We ran r²SCAN+rVV10 on HgCd₂Te₂Se (Cmc2₁) and found that its calculated bandgap energy is 0.59 eV. We ran r²SCAN+U on GaCrF₆ (R3̄) and found that its calculated bandgap energy is 3.60 eV. We ran r2SCAN on yttrium oxytelluride (Y₂O₂Te) (I4/mmm) and found that its calculated bandgap energy is 1.44 eV. We ran r2SCAN on Zr₃AlN (Cmcm) and found that its calculated bandgap energy is 0.00 eV. When scandium chloride (ScCl₃) (R3̄) is calculated with r²SCAN+rVV10, the calculated bandgap energy is 4.09 eV. We ran r²SCAN+U on Cu2CoO3 (Pmmn) and found that its calculated bandgap energy is 1.17 eV. Measurements on Cu2CoO3 (Pmmn) find a band gap of 1.34 eV (nanostructure, diffuse reflectance). We ran r²SCAN+U on sigma-nickel pyrophosphate and found that its calculated bandgap energy is 4.20 eV. When Mg₃HgSe₄ (P4̄3m) is calculated with r²SCAN+rVV10, the calculated bandgap energy is 1.84 eV.